Calculations on Fe1 Ni1 V6 [Pm-3] with SevenNet-l3i5 (machine-learned potential) yield a formation energy of -0.20 eV per atom.

Calculations on Co2 H2 Th1 [P6/mmm] with DFT (r2SCAN) (remark: without LO-TO splitting) yield a highest zone-center phonon of 1208 cm⁻¹.

With DFT (PBEsol), we obtain for Al2 Li1 Na1 O4 [C2/m] (+2.4% shear deformation between [001] and [010]) a lowest optical phonon at the zone centre (negative if imaginary) of 175.4 cm⁻¹.

Calculations on O6 Pb1 Sr1 Zr2 [P4/mmm] with SCAN (remark: doubtful) yield a hole mass (harmonic mean over directions) of 1.502 m_e.

With DFT (LDA), we obtain for CdZnGe4O10 [Amm2] (-2.4% biaxial strain in the (001) plane) an electron effective mass of 0.22 electron masses.

Calculations on Ca1 Cd1 Mg2 S4 [Cm] with PET-MAD-S 1.6 (machine-learned potential) yield a bulk modulus of 53 GPa.

With DFT (PBE), we obtain for Li8SiGeO8 [Amm2] a lattice constant a of 6.023 Å, a lattice constant b of 7.736 Å, a lattice constant c of 7.372 Å, a density of 2.748 g/cm³ and a mean distance to the nearest neighbour of 1.823 Å.

Experiment gives unstrained Sb (R-3m) a volume of 29.99 Å³/atom (78 K, diffraction). Calculations on rhombohedral elemental antimony [R-3m] (ε_biax = +2.25% in the (11-20) plane) with PET-MAD-S 1.6 (machine-learned potential) yield a volume of 32.7 Å³ per atom.

Calculations on Sn4S2TeSe [Pm] (+1.2% biaxial strain in the (001) plane) with rVV10 yield a lattice constant a of 4.755 Å, a lattice constant b of 4.275 Å, a lattice constant c of 11.62 Å, a density of 5.240 g/cm³, a mean distance to the nearest neighbour of 2.749 Å and a shortest distance from S to its first shell of neighbours of 2.672 Å.

Calculations on Ga1 In1 S1 Se1 [P-6m2] with HSE06@PBE yield a theoretical band gap of 1.29 eV.

With rigid-ion Morse (force field), we obtain for O4 Si1 Zr1 [I-4m2] (ε_biax = -3.6% in the (001) plane) (remark: doubtful: it relaxed to a cell whose proportions differ from the given one's by over 8%) an energy relative to the unstrained cell of 38.46 meV/atom and a mean in-plane stress, positive in tension of -14.62 GPa.

As measured, TaAs (I41md) has a highest zone-centre phonon of 261 cm⁻¹ (at room temperature, by polarised Raman scattering, on a single crystal). With MACE-MPA-0 (machine-learned potential), we obtain for tantalum monoarsenide [I4_1md] (ε_biax = -1% in the (001) plane) (remark: without LO-TO splitting) a highest zone-center phonon of 266 cm⁻¹.